First-principles data

rigid-ion Morse (force field) gives Mg6TiO8 [No. 225] a volume per atom of 10.3 Å³ per atom.
r2SCAN+rVV10 gives PbSnTe2 [No. 11] a volume per atom of 33.1 Å³ per atom.
r2SCAN+rVV10 predicts that CuSiS2Se [No. 12] has an a of 12.68 angstrom, a cell length b of 3.390 angstrom, a c of 9.597 angstrom, a density of 3.791 g/cm3, an average nearest-neighbor distance of 2.197 angstrom and a lattice parameter β (conventional cell) of 94.58 deg.
LDA predicts that Sr4Zn [No. 139] ((100) plane strained biaxially by +2.4%) has an electronic DOS in a window of about ±0.2 eV centered on the Fermi energy of 0.776 states/eV per atom, an energy relative to the unstrained structure of 7.543 meV atom⁻¹ and a ⟨σ∥⟩ (tension positive) of 1.349 GPa.
HSE06 gives MgNiSn2O6 [R3] (spins alternating (0001) planes) a net magnetization of 0.00 Bohr magnetons per atom.
MACE-MPA-0 (machine-learned potential) predicts that Zr3NbGa2C2 [No. 164] (P-3m1-type order, 17% pairs of dissimilar atoms) has a G_VRH of 74.20 GPa, a Hill-averaged Young's modulus of 186.1 GPa, a max. Γ phonon freq. (computed cell) of 458.7 cm-1, a configurational energy (P3m1 ordering taken as zero) of 0.082 meV atom⁻¹, a Hill-averaged Poisson ratio of 0.254 and a longitudinal wave velocity of the polycrystalline aggregate of 5.793 km s⁻¹.
mBEEF gives Hf2OCl5 [No. 139] ((001) plane strained biaxially by +2%) an electronic DOS in a window of about ±0.2 eV centered on the Fermi energy of 0.359 states/eV per atom.
PBEsol gives Cs2NaTiCl6 [No. 225] (external pressure of 1.5 GPa) a net magnetization of 0.10 Bohr magnetons per atom.
HSE06 predicts that Cd2WMoN4 [No. 187] has an electronic DOS in a window of about ±0.2 eV centered on the Fermi energy of 0.065 states/eV per atom.
PBEsol gives Pd ((111) plane strained biaxially by -0.75%) an electronic DOS in a window of about ±0.2 eV centered on the Fermi energy of 2.192 states/eV per atom, an average Fermi velocity of 3.011 10⁵ m/s, an energy relative to the unstrained structure of 1.355 meV atom⁻¹ and a ⟨σ∥⟩ (tension positive) of -2.318 GPa.
PBEsol gives Co4PdCu [No. 174] (uniaxial ε_[11-20] = +1.6%, ε⊥ = 0) a calculated electronic band gap of 0.00 eV.
r2SCAN+D4 predicts that C3H12GaN [R3m] has a reciprocal of the direction-averaged inverse hole effective mass of 2.097 m_e.
r2SCAN predicts that V2Rh3Pt [No. 65] has a ΔHf of -0.45 eV atom⁻¹.
LDA predicts that CsKTeSe [No. 156] has a volume per atom of 39.6 Å³ per atom.
MACE-MPA-0 (machine-learned potential) gives YCu2Sn2 [No. 129] ((001) plane strained biaxially by +1%) an energy relative to the unstrained structure of 1.085 meV atom⁻¹ and a ⟨σ∥⟩ (tension positive) of 0.824 GPa.
LDA predicts that SnPtS4 [P-4m2] (+2% uniaxial strain along [001]) has a calculated minimum direct band gap of 1.474 eV.
r2SCAN gives ZrGeO4 [No. 14] a density of 5.725 g/cm3, an average nearest-neighbor distance of 1.921 angstrom, an a of 5.520 angstrom, a cell length b of 4.664 angstrom, a c of 5.499 angstrom and a lattice parameter β (conventional cell) of 111.0 deg.
r2SCAN predicts that Fe3Ni5 [No. 166] (external pressure of 5 GPa) has an a of 2.477 angstrom, a c of 48.60 angstrom, a density of 8.890 g/cm3, an average nearest-neighbor distance of 2.473 angstrom, a minimum distance from Fe to its nearest neighbors of 2.472 angstrom and a longest Fe–X distance (X = first-shell neighbor) of 2.494 angstrom.
PBEsol gives NiCr2SnO6 [No. 146] ((11-20) plane strained biaxially by -1.5%) a volume per atom of 10.0 Å³ per atom.
PBEsol gives Ta3Nb2WC6 [No. 156] an electronic DOS in a window of about ±0.4 eV centered on the Fermi energy of 0.364 states/eV per atom.
SevenNet-l3i5 (machine-learned potential) predicts that GdCu2P2 [No. 139] has a compression modulus of 108 GPa.
CHGNet 0.3.0 (machine-learned potential) predicts that Cu2CrGeSe4 [I-42m] (+3% biaxial strain in the (001) plane, other dimensions held) has an energy relative to the unstrained structure of 13.62 meV atom⁻¹ and a ⟨σ∥⟩ (tension positive) of 3.037 GPa.
PBEsol+DMFT gives C14 TiCr2 [P63/mmc] (-2% biaxial strain in the (0001) plane) a largest screened d-shell local moment in the paramagnetic phase of 0.158 μ_B, a largest unscreened (instantaneous) d-shell local moment of 2.005 μ_B and a quasiparticle mass enhancement factor m*/mb of 1.230.
PBEsol predicts that R-Nb2O5 ((010) plane strained biaxially by +1%) has a volume per atom of 14.0 Å³ per atom. When unstrained Nb2O5 (C2/m) is measured, the volume is 14.64 Å³/atom (diffraction).
PBEsol gives Ge3Si3N8 [No. 146] (uniaxial ε_[0001] = +3%, ε⊥ = 0) an energy relative to the unstrained structure of 12.29 meV atom⁻¹ and a uniaxial stress (tension positive) of 12.96 GPa.
BEEF-vdW gives Ru2Co2Al7 [No. 12] a volume per atom of 14.2 Å³ per atom.
r2SCAN predicts that SrLi2Se2 [No. 15] (remark: doubtful) has a CBM effective mass of 0.55 m_e.
SCAN+rVV10 predicts that Cs3FeSe4 [No. 139] (remark: not the ground state) has a net magnetization of 0.62 Bohr magnetons per atom.
r2SCAN gives RaBi2O6 [No. 162] a volume per atom of 18.2 Å³ per atom.
mTASK gives H3PO4 [No. 8] (remark: doubtful) a reciprocal of the direction-averaged inverse hole effective mass of 4.184 m_e.
TPSS predicts that Pd6InSb [No. 123] (remark: doubtful: it includes the strain energy of another functional's geometry) has a ΔHf of -0.47 eV atom⁻¹.
r2SCAN predicts that MoCo5 [No. 65] has a net magnetization of 1.10 Bohr magnetons per atom.